{"formula": "Cr5Ni", "sg": "Cmmm, No. 65", "xc": "MEAM (force field)", "shear modulus (Hill average) [GPa]": 117.0, "Young's modulus (Hill average) [GPa]": 291.7, "Poisson's ratio (Hill average)": 0.247, "longitudinal speed of sound in a polycrystal [km/s]": 6.805, "transverse speed of sound in a polycrystal [km/s]": 3.947, "elastic Debye temperature [K]": 573.7}
{"formula": "tungsten disulfide (WS2)", "sg": "P-6m2, No. 187", "xc": "HSEsol", "calculated band gap [eV]": 2.0, "lab value": "WS2 (P-6m2): optical gap = 2.0 eV (film, 1 layer, photoluminescence)"}
{"formula": "Mg2SiGeP2As2", "sg": "P1, No. 1", "case": "P1 order with 50% unlike pairs", "xc": "MS1", "remark": "doubtful: it includes the strain energy of another functional's geometry", "energy relative to the C2 order with 67% unlike pairs [meV/atom]": 2.679}
{"formula": "Zn3CdHg2S6", "sg": "P1, No. 1", "xc": "MACE-MPA-0 (machine-learned potential)", "shear modulus (Hill average) [GPa]": 21.69, "Young's modulus (Hill average) [GPa]": 57.96, "Poisson's ratio (Hill average)": 0.336, "longitudinal speed of sound in a polycrystal [km/s]": 4.038, "transverse speed of sound in a polycrystal [km/s]": 2.007, "elastic Debye temperature [K]": 235.2}
{"formula": "C2H4Se2", "sg": "Pna21, No. 33", "xc": "rMS-RPBEl", "hole mass (harmonic mean over directions) [m_e]": 2.182}
{"formula": "Ti3NbMn4", "sg": "Pmmm, No. 47", "xc": "DFT (PBEsol)", "density of states within about 0.4 eV of the Fermi level [states/eV per atom]": 1.040, "energy relative to the Fmmm order [meV/atom]": 4.248}
{"formula": "SrZrSbPO8", "sg": "Cm, No. 8", "xc": "r2SCAN meta-GGA", "remark": "doubtful", "hole mass (harmonic mean over directions) [m_e]": 4.270}
{"formula": "rhombohedral Sb2Te3", "sg": "R-3m", "case": "+2.4% shear strain between [11-20] and [1-100]", "xc": "M06-SX", "calculated smallest direct gap [eV]": 0.470}
{"formula": "Pt2Ni2AgRu3", "sg": "I4mm, No. 107", "xc": "SevenNet-0 (machine-learned potential)", "lowest optical phonon at the zone centre (negative if imaginary) [cm⁻¹]": -132.2}
{"formula": "BaSn3O4", "sg": "P-62c", "xc": "r2SCAN meta-GGA", "elastic Debye temperature [K]": 243.0}
{"formula": "NaAlSiO4", "sg": "I-4, No. 82", "case": "I-4 order with 100% unlike pairs", "xc": "HSE06 hybrid DFT", "calculated band gap [eV]": 6.7}
{"formula": "ZrTaFe2Ir2Ga2", "sg": "P-4m2, No. 115", "xc": "MACE-MPA-0 (machine-learned potential)", "bulk modulus [GPa]": 198}